First-principles data

With PET-OMat-S (machine-learned potential), we obtain for InAl2P3 (I-4m2) (+1% uniaxial strain along [001]) a κl,avg (300 K) of 29.64 W m⁻¹ K⁻¹, a κ_lat ⊥ c at 300 K of 34.91 W m⁻¹ K⁻¹ and a κl,avg (300 K, no isotope scattering) of 29.70 W m⁻¹ K⁻¹.

Calculations on Pb3Se2Sn2Te3 (R3m, no. 160) with TASK yield a theoretical band-gap energy of 1.0 eV.

Calculations on Al6PAs4Sb (P3m1) (on the lattice of Ga6PAs4Sb) with HISS yield a theoretical band-gap energy of 1.4 eV.

Calculations on Ba2CuGe6Ni (Amm2, no. 38) (lattice fixed to that of Ba2CuAgGe6) with MACE-MPA-0 (machine-learned potential) yield a lowest optical-branch frequency at the BZ center (negative for an imaginary mode) of 60.76 cm-1.

With DFT-r2SCAN, we obtain for PdAlSn (F-43m) (remark: without LO-TO splitting) a maximum zone-center phonon frequency (no LO-TO splitting) of 209 cm-1.

With DFT-r2SCAN, we obtain for Ba3SrC8 (C2) (+1.8% shear strain between [100] and [010]) a total energy per atom referenced to zero strain of 0.654 meV atom⁻¹ and a tangential stress of 0.518 GPa.

Calculations on Br6CsPb2Rb (Pmn21, no. 31) with DFT-PBEsol yield a direction-averaged hole mass mh (harmonic mean) of 1.392 m_0, a Hill shear modulus of 7.27 GPa, a Young's modulus (Voigt–Reuss–Hill average) of 18.86 GPa, a largest normal-mode wavenumber at the simulation cell's Brillouin-zone center of 147.5 cm-1, an alloy formation enthalpy from the Pnma parent compounds CsPbBr3 and RbPbBr3 of 0.035 meV atom⁻¹ and a ν (Hill average) of 0.298.

With DFT-PBEsol, we obtain for Co3Si (Pm-3m, no. 221) an average DOS within approximately ±0.2 eV of the Fermi level of 1.384 states/eV per atom, an average Fermi velocity of 1.896 10⁵ m/s, a spin polarization near the Fermi level of -35.46 % and a highest spin moment of any atom of 0.379 μ_B.

Calculations on Li2PdCu9 (P-3m1) with PET-OMat-S (machine-learned potential) yield a bulk modulus B0 of 114 GPa.

With DFT-r2SCAN, we obtain for Au5Y (P6/mmm, no. 191) a theoretical band-gap energy of 0.0 eV.

Calculations on Bi2Li2MgZn (P-4m2, no. 115) (lattice fixed to that of Li2MgZnSb2) with DFT-PBEsol (remark: without LO-TO splitting) yield a maximum zone-center phonon frequency (no LO-TO splitting) of 354 cm-1.

With TASK, we obtain for Ba3Ga2O6 (I4/mmm, no. 139) a theoretical minimum direct band gap of 2.862 eV.

Calculations on C4Nb3Zr (Pmmm, no. 47) with DFT-HSE06 (remark: without LO-TO splitting) yield a maximum zone-center phonon frequency (no LO-TO splitting) of 667 cm-1.

With DFT-HSE06, we obtain for CaV2O6 (calcium metavanadate) (C2/m, no. 12) (ε_[001] = +0.5%, uniaxial) a theoretical band-gap energy of 4.5 eV.

Calculations on Si2CGe (P63mc) with PET-MAD-S 1.6 (machine-learned potential) yield a formation energy from the elements of 0.3 eV per atom.

In experiments on unstrained Ga2Ru (Fddd), the thermal conductivity is 7 W/(m K) (polycrystal, 95% dense, 295 K, laser flash). With PET-OMAD-S (machine-learned potential), we obtain for Ga2Ru (Fddd, no. 70) (-2% (100) biaxial strain) a κl,avg (300 K) of 8.024 W m⁻¹ K⁻¹ and a κl,avg (300 K, no isotope scattering) of 8.208 W m⁻¹ K⁻¹.

Calculations on Ag2Fe2SeTe3 (C2, no. 5) with DFT-HSE06 (remark: not the ground state) yield a magnetic moment per atom of 1.1 Bohr magnetons per atom.

Calculations on AuNi2Y3 (P4/mmm, no. 123) with HISS yield an average DOS within approximately ±0.2 eV of the Fermi level of 0.509 states/eV per atom.

Calculations on Mg6O3SSe2 (P1, no. 1) with DFT-r2SCAN yield a volume of 17 Å³ per atom.

Calculations on Ge2Rh2Ti (I4/mmm, no. 139) with TM (remark: doubtful: it includes the strain energy of another functional's geometry) yield a formation energy from the elements of -0.5 eV per atom.

Calculations on CuSnZr2 (P4/mmm, no. 123) with DFT-HSE06 yield a bulk modulus B0 of 110 GPa.

With MS-B86bl, we obtain for CGaMn4 (I422, no. 97) (remark: not the ground state; doubtful) a formation energy from the elements of 0.6 eV per atom.

Calculations on Al2CoRu (Fm-3m, no. 225) with DFT-r2SCAN yield a λep of 0.119 and an electron mean free path λ (300 K) of 32.89 nm.

Calculations on AsAt3 (R-3, no. 148) (at 6 gigapascals) with rVV10 (remark: without LO-TO splitting) yield a maximum zone-center phonon frequency (no LO-TO splitting) of 182 cm-1.

With DFT (LDA), we obtain for AsBiHf (P4/nmm, no. 129) an average DOS within approximately ±0.2 eV of the Fermi level of 0.286 states/eV per atom.

With SCAN, we obtain for La2InAl (P4/mmm) an average DOS within approximately ±0.2 eV of the Fermi level of 0.444 states/eV per atom and an average Fermi velocity of 3.982 10⁵ m/s.

With DFT-HSE06, we obtain for Cu2Y3 (Cmmm, no. 65) a theoretical band-gap energy of 0.0 eV.

With DFT-HSE06, we obtain for AgCuHgSe4Si (I-4, no. 82) an electron effective mass m* of 0.11 m_0.

Calculations on NbPd2Pt (P4/mmm, no. 123) with PBEsol+DMFT yield a theoretical band-gap energy of 0.0 eV.

With DFT (LDA), we obtain for Pb4CdSe5 (R-3m) a formation energy from the elements of -0.5 eV per atom.

With DFT-PBEsol, we obtain for TaW2Ti2 (I4/mmm) a C33 of 244.3 GPa, a C44 of 42.45 GPa, a direction-averaged Drude plasma frequency of 5.543 eV, a basal-plane Drude plasma energy ħω_p of 6.130 eV, a c-axis unscreened plasma energy of 4.126 eV and a mean ρ0 × λ over crystal directions of 6.505 10⁻¹⁶ Ω m².

With DFT-HSE06, we obtain for HfO6Pb2Zr (P1, no. 1) (at 6 gigapascals) a lowest optical-branch frequency at the BZ center (negative for an imaginary mode) of 30.65 cm-1.